Nb1 Pt1 S4 (space group P2/m) / PBE+D3(BJ) / heat of formation -0.65 eV atom⁻¹
Al2 N1 P1 (space group R3m) / DFT-LDA / heat of formation -0.85 eV atom⁻¹
Hf1 Li1 O6 Y1 Zr1 (space group I-4) / SevenNet-l3i5 (machine-learned potential) / heat of formation -3.11 eV atom⁻¹
As1 Ga4 N1 P2 (space group R3m) / DFT (PBEsol) / heat of formation -0.23 eV atom⁻¹
Al6 Ta1 Ti1 (space group Cmmm) / LAK (remark: doubtful: it includes the strain energy of another functional's geometry) / heat of formation -0.40 eV atom⁻¹
B1 P2 Sb1 (space group P-3m1) / DFT-LDA / heat of formation 0.05 eV atom⁻¹
NaLaHfTiO6 (space group F-43m) / DFT (PBEsol) / heat of formation -3.11 eV atom⁻¹
Ca1 Si6 (space group Cmcm) / PET-OMat-S (machine-learned potential) / heat of formation -0.05 eV atom⁻¹
TiSiC2 (space group P3m1) / AM05 (remark: doubtful: it includes the strain energy of another functional's geometry) / heat of formation -0.10 eV atom⁻¹
Br6 Cd2 Sn1, sheet / DFT (PBE) / heat of formation -0.94 eV atom⁻¹
Ag2 Cd1 Ge1 (space group Fm-3m) / PW91 / heat of formation 0.13 eV atom⁻¹
O8 Se2 V1 Y1 (space group Aem2) / PBE+U / heat of formation -2.17 eV atom⁻¹
B1 Fe6 N1 Zn2 (space group P4/mmm) / DFT (PBE) / heat of formation -0.03 eV atom⁻¹
C2 In1 Mn6 Zn1 (space group P4/mmm) / DFT (PBE) (remark: doubtful: it includes the strain energy of another functional's geometry) / heat of formation 0.01 eV atom⁻¹
Ca2TiVO6 (space group P4/mmm) / DFT (r2SCAN) (remark: doubtful: it includes the strain energy of another functional's geometry) / heat of formation -3.18 eV atom⁻¹
Pt3GeSi (space group Cmcm) / DFT (r2SCAN) / heat of formation -0.54 eV atom⁻¹
La2 Pd1 Zn1 (space group P4/mmm) / DFT (PBE) / heat of formation -0.52 eV atom⁻¹
In1 Ni2 Zr2 (space group P4/mbm) / DFT (PBE) / heat of formation -0.52 eV atom⁻¹
ScGe2SbTe5 (space group P3m1) / rev-vdW-DF2 / heat of formation -0.41 eV atom⁻¹
19H-silicon carbide / DFT (PBEsol) / heat of formation -0.27 eV atom⁻¹; vs experiment: SiC (F-43m): formation enthalpy = -73.1 kJ/mol (give or take 0.033, at 298 K)
As4 Cs4 Ga1 V1 (space group I222) / PET-OMat-S (machine-learned potential) / heat of formation -0.49 eV atom⁻¹
Hf1 O4 V1 (space group Cmmm) / BLYP / heat of formation -3.04 eV atom⁻¹
B1 Fe1 Ni1 (space group Cm) / DFT (PBE) / heat of formation -0.25 eV atom⁻¹
Ge3 Mg1 O6 Zn2 (space group P3m1) / DFT (r2SCAN) / heat of formation -1.31 eV atom⁻¹
C1 N2 Ti2 V1 (space group P-3m1) / MS2 (remark: doubtful: it includes the strain energy of another functional's geometry) / heat of formation -1.26 eV atom⁻¹
Al1 B2 Sb3 (space group P3m1) / PET-OMAD-S (machine-learned potential) (remark: doubtful: it includes the strain energy of another functional's geometry) / heat of formation 0.53 eV atom⁻¹
TaSi5C6 (space group P3m1) / PET-OMat-S (machine-learned potential) / heat of formation -0.14 eV atom⁻¹
AlSn2VO8 (space group I-4) / RPBE (remark: doubtful: it includes the strain energy of another functional's geometry) / heat of formation -1.77 eV atom⁻¹
C1 Ge1 Si1 Sn1 (space group R3m) / DFT (PBE) (remark: doubtful: it includes the strain energy of another functional's geometry) / heat of formation 0.48 eV atom⁻¹
anti-K2NiF4-type Ca4Sb2O / DFT (PBEsol) (remark: doubtful: it includes the strain energy of another functional's geometry) / heat of formation -1.66 eV atom⁻¹
Au2 Cu1 Sn3 (space group P-3m1) / DFT (PBE) (remark: doubtful: it includes the strain energy of another functional's geometry) / heat of formation -0.13 eV atom⁻¹
ordered Rb0.5Li0.5TaO3 (space group R32) / MACE-MPA-0+D3(BJ) (machine-learned potential) / heat of formation -2.77 eV atom⁻¹